Computed values

compound, symmetry, theory, atomic volume [Å³ per atom], observed
InAlP2, Cm, MACE-MPA-0 (machine-learned potential), 23.6, -
cubic Al3InAs4, P-43m, DFT (LDA), 23.4, -
tetragonal LiAlSe2, I-42d, DFT (PBEsol), 23.1, -
orthorhombic In2Ga2Se3Te, Fmm2, DFT (PBEsol), 25.6, -
orthorhombic Al3PAs2, Imm2, DFT (PBE), 22.6, -
SiGe3, P-4m2, DFT (PBE), 23.0, -
cubic Na3Bi, -, PET-OMAD-S (machine-learned potential), 27.5, -
rhombohedral InGaPSb, R3m, DFT (PBEsol), 26.9, -
orthorhombic InGa2N3, Imm2, MACE-MPA-0 (machine-learned potential), 13.0, -
rhombohedral Fe2O3, R-3c, CHGNet 0.3.0 (machine-learned potential), 10.7, "Fe2O3 (C2/c): volume = 10.07 Å³/atom (293 K, diffraction)"
monoclinic ScAlB2N4, Pm, MACE-MPA-0 (machine-learned potential), 8.8, -
monoclinic TaNbMoWAs8, Cm, DFT (r2SCAN), 17.6, -